Simulation summary

Within DFT (PBEsol), intermetallic TaNb$_{2}$W$_{5}$ [Cmcm, orthorhombic] is found to have a formation enthalpy of -0.08 eV per atom.
Within SevenNet-0 (machine-learned potential), rubidium chromium hydride (Rb$_{3}$CrH$_{6}$) [Fm$\bar{3}$m, cubic] is found to have a formation enthalpy of -0.19 eV per atom.
A sheet of ZrSnS4 [C2/c] (1 layer) was studied in DFT (LDA) (remark: doubtful: it includes the strain energy of another functional's geometry), where its formation enthalpy equals -1.00 eV per atom.
Experiment gives Cu2SnS3 (Cc) a formation enthalpy of -263.8 kJ/mol (powder, measured enthalpy of 2CuS + SnS reaction). Within MS1, dicopper tin trisulfide (Cu$_{2}$SnS$_{3}$) [Cmc2$_{1}$, orthorhombic] (remark: doubtful: it includes the strain energy of another functional's geometry) is found to have a formation enthalpy of -0.27 eV per atom.
Y$_{6}$SiTe$_{3}$S$_{2}$ [C2/m, monoclinic] was studied in DFT (PBEsol), where its formation enthalpy equals -1.61 eV per atom.
In$_{2}$Al$_{3}$P$_{4}$Sb [R3m, rhombohedral] was studied in DFT (r2SCAN), where its formation enthalpy equals -0.44 eV per atom.
Within r2SCAN+SOC, intermetallic MgAuZn$_{2}$ [I4/mmm, tetragonal] is found to have a formation enthalpy of -0.27 eV per atom.
lithium beryllium arsenide (LiBeAs) [P6$_{3}$mc, hexagonal] was studied in MACE-MPA-0 (machine-learned potential), where its formation enthalpy equals -0.45 eV per atom.